A 2D sheet of GaSe was studied in PBEsol+D3(BJ), where its EA equals 4.0 eV.

Within DFT-PBE, a sheet of PbSb2Te4 (two layers, parallel, Te over a deeper Te) is found to have a computed lowest direct bandgap of 0.396 eV.

A 2D sheet of In₂Te₃ (two layers, parallel, Te over In) was studied in PBE+D3(BJ), where its unit-cell parameter a equals 4.236 Å, its average nearest-neighbour interatomic distance equals 2.936 Å, its out-of-plane distance between the outermost atoms equals 16.72 Å and its center-to-center interlayer distance equals 9.743 Å.

Within DFT (LDA), a 2D sheet of BiSbTe₃ (two layers, parallel, Te over a deeper Te) (remark: doubtful) is found to have an E_vac − E_VBM of 5.1 eV.

Within DFT-PBE, LaScO₃ in P6₃/mmc is found to have a V/N of 15 Å³ per atom. When LaScO3 (Pnma) is measured, the volume is 13.31 Å³/atom (diffraction).

Ru₂ZnGe in P4/mmm was studied in DFT-r2SCAN, where its heat of formation equals -0.1 eV atom⁻¹.

Within MACE-MPA-0 (machine-learned potential), Ta4MoWCo2 in P4/nmm (2 + 2 superlattice) is found to have a V/N of 16 Å³ per atom.

Within PBE+D2, a 2D sheet of BN (two layers, parallel, N over B) is found to have a computed lowest direct bandgap of 4.450 eV.

Within DFT-r2SCAN, a 2D sheet of PtS₂ (two layers, parallel, S over S) is found to have an EA of 4.8 eV.

Within DFT-PBEsol, Ta2Nb2AsP3 in Cm (1 + 1 superlattice) (remark: doubtful: it includes the strain energy of another functional's geometry) is found to have a heat of formation of -1.0 eV atom⁻¹.

Ti2NbVCr2N6 in P3m1 (1 + 1 superlattice) was studied in DFT-PBEsol, where its magnetization M equals 0.4 μB per atom.

Within DFT (LDA), Y₂CF in R3̄m is found to have a computed bandgap of 0.0 eV.